DFT results

L10 PdPt (P4/mmm, no. 123)
functional: MS2
DOS near E_F (about ±0.2 eV): 1.659 states/eV per atom
⟨v_F⟩: 3.551 10⁵ m/s

CrAu₄ (I4/m, no. 87), +1% [100] uniaxial strain
functional: MACE-MPA-0 (machine-learned potential)
atomic volume: 17.6 Å³/atom

MnAu (Pm3̄m, no. 221), +0.5% [001] uniaxial strain
functional: LDA
magnetic moment: 0.00 μ_B/atom

ordered TiSi₀.₅Ge₀.₅ (Pmmm, no. 47), ε = +1.6% along [100], all other strain components zero
functional: PBE
DOS near E_F (about ±0.2 eV): 0.584 states/eV per atom

Na3SbO4 (P-43n), -2% biaxial strain in the (111) plane
functional: PET-OMat-S (machine-learned potential)
strain energy E_s: 1.537 meV/atom
mean in-plane normal stress in the tension-positive convention: -0.775 GPa

La₃TiAl₂O₉ (Cmmm, no. 65)
functional: r2SCAN+rVV10
DOS near E_F (about ±0.4 eV): 0.190 states/eV per atom
near-E_F spin polarization: 58.97 %

ordered CuS₀.₅Se₀.₅ (P3m1, no. 156), +1.5% (0001) biaxial strain, out-of-plane dimension fixed
functional: LDA
avg. NN distance r_NN: 2.264 Å
shortest bond length from Cu to its first coordination sphere: 2.219 Å
maximum first-shell bond length around copper: 2.358 Å

hafnium silicate (P2, no. 3)
functional: r²SCAN
atomic volume: 18.4 Å³/atom
measured: HfSiO4 (I41/amd): volume = 10.73 Å³/atom (diffraction)

AlBN₂ (Cm, no. 8)
functional: PBE
atomic volume: 8.8 Å³/atom

Bi₂TiAlO₆ (P4/mmm, no. 123)
functional: PBE
atomic volume: 11.8 Å³/atom

TiNbMoSi₆ (P2, no. 3), (001) biaxial strain, ε = +1.5%
functional: MACE-MPA-0 (machine-learned potential)
strain energy E_s: 9.638 meV/atom
mean in-plane normal stress in the tension-positive convention: 7.076 GPa

TiGeO4 (P21/c)
functional: LAK
orientationally averaged effective hole mass (harmonic average): 1.733 m_0

GeSi₁₁ (P3m1, no. 156)
functional: PBEsol
Hill-averaged shear modulus G_H: 60.82 GPa
E_VRH: 149.4 GPa
elastic modulus C11: 180.3 GPa
elastic modulus C12: 52.13 GPa
elastic modulus C13: 42.94 GPa

ScPb2TaO6 (C2/m)
functional: PBE
orientationally averaged effective hole mass (harmonic average): 0.765 m_0

RbLaSn₂S₆ (P4/mmm, no. 123)
functional: SevenNet-l3i5 (machine-learned potential)
Hill-averaged shear modulus G_H: 22.74 GPa
E_VRH: 59.97 GPa
elastic modulus C11: 82.92 GPa
elastic modulus C12: 40.90 GPa
elastic modulus C13: 32.82 GPa
elastic modulus C33: 119.7 GPa

silica (I4₁/amd, no. 141), (100) biaxial strain, ε = +1.5%
functional: SevenNet-0 (machine-learned potential)
atomic volume: 8.9 Å³/atom
measured: unstrained SiO2 (P3121): volume = 12.62 Å³/atom (diffraction)